Simulation summary

frankdicksonite (BaF2)
functional: MS2
formation energy: -3.90 eV/atom
lab value: formation enthalpy = -1207.1 kJ/mol (298 K)

cubic Mg2Ge
functional: r2SCAN meta-GGA
electronic permittivity: 12.6
lab value: electronic permittivity = 13.9

Heusler MnRu2Si (#225)
functional: DFT-LDA
volume: 12.2 Å³/atom

rock-salt NbC (Fm-3m)
functional: revPBE
longitudinal speed of sound: 8.56 km/s
transverse speed of sound: 5.12 km/s
Debye temperature: 746 K
lab value: Debye temperature = 637 K (NaCl type, 298 K, diffraction, X-ray Debye-Waller factors)

chalcopyrite SnZnAs2
functional: r2SCAN, corrected for spin-orbit coupling
formation energy: -0.26 eV/atom
lab value: formation enthalpy = -58.6 kJ/mol

2H-SnS2 (#164), on the r2SCAN+rVV10 structure
functional: DD-r2SCANH with spin-orbit coupling
calculated least direct gap: 3.06 eV
lab value: smallest direct gap = 2.88 eV (optical measurement)

tetragonal PbO (#129)
functional: B3LYP
remark: it relaxed far from the starting structure
formation energy: -1.22 eV/atom
lab value: formation enthalpy = -218.99 kJ/mol (α, red, tetragonal, 298.15 K)

monoclinic CsSbS2 (#14), on the r2SCAN+rVV10 structure
functional: evGW0
calculated band gap: 3.31 eV

rhombohedral Bi2Te3 (R-3m)
functional: HSE06+D3
bulk modulus: 42 GPa
lab value: bulk modulus = 37.4 GPa (at room temperature)

akimotoite (MgSiO3) (R-3)
functional: revTPSS
bulk modulus: 201 GPa
lab value: bulk modulus = 212 GPa (ilmenite, Brillouin scattering)

chalcopyrite CuInS2 (I-42d)
functional: r2SCAN+rVV10
formation energy: -0.63 eV/atom
lab value: formation enthalpy = -222 kJ/mol (give or take 0.034, from 902 to 1,110 K, by Knudsen-cell mass spectrometry)

tetragonal AlCuTe2 (#122)
functional: revPBE
formation energy: -0.35 eV/atom

rhombohedral Sn2Co3S2 (#166)
functional: vdW-DF2
lattice constant a: 5.634 Å
lattice constant c: 13.575 Å
lab value: a = 5.368, c = 13.183 Å (shandite, single crystal, hexagonal setting, diffraction)

cubic TaKO3 (#221)
functional: revTPSS
elastic constant C33: 448 GPa
elastic constant C44: 100 GPa
elastic constant C66: 100 GPa
lab value: C44 = 109 GPa (at room temperature)

orthorhombic RbYTe2O6 (#62)
functional: r2SCAN+D4
formation energy: -2.07 eV/atom

monoclinic Zn2MoO7Te (#4), on the r2SCAN structure
functional: G0W0 from r2SCAN, plus r2SCAN's shift by spin-orbit coupling
calculated least direct gap: 5.77 eV

monoclinic MoO2 (P21/c)
functional: revTPSS
spin moment of Mo: 0.00 μB

orthorhombic SnZrS3 (#62)
functional: optB86b-vdW
remark: without LO-TO splitting
highest zone-center phonon: 330 cm-1
lab value: highest zone-centre phonon = 331.5 cm⁻¹ (single crystal, 5 K, Raman)

zircon-type VEuO4
functional: HSE06 hybrid DFT
calculated band gap: 3.42 eV

orthorhombic InGdBa2Te5 (#36)
functional: vdW-DF3-opt2
volume: 35.9 Å³/atom
lab value: volume = 35.32 Å³/atom (153 K, diffraction)

zabuyelite (Li2CO3) (#15)
functional: DFT (PBEsol)
calculated band gap: 5.08 eV
lab value: optical gap = 7.5 eV (roughly, between 7.1 and 7.6 eV by the onset's assumed shape, at 295 K, by reflection electron energy loss spectroscopy)

Al2Ca3Si3O12 garnet
functional: LAK
isotropic shear modulus: 111 GPa
isotropic Young's modulus: 274 GPa
isotropic Poisson's ratio: 0.237
elastic constant C11: 331 GPa
elastic constant C12: 95.3 GPa
elastic constant C13: 95.3 GPa
lab value: shear modulus = 108.9 GPa (cubic garnet, single crystal, Brillouin spectroscopy), Poisson's ratio = 0.237 (grossular garnet, 300 K, isotropic average from elastic moduli), C11 = 318.9 GPa (grossular garnet, single crystal, 300 K), C12 = 91.2 GPa (grossular, garnet, single crystal, 298 K, 99 mol% grossular)

monoclinic KSb (#14)
functional: HSE06, corrected for spin-orbit coupling
calculated band gap: 1.15 eV
lab value: band gap = 0.9 eV

NaGe3P3 (Pmc21), on the r2SCAN structure
functional: CAM-B3LYP
calculated band gap: 4.36 eV
lab value: optical gap = 2.06 eV (at an unstated temperature, by diffuse reflectance)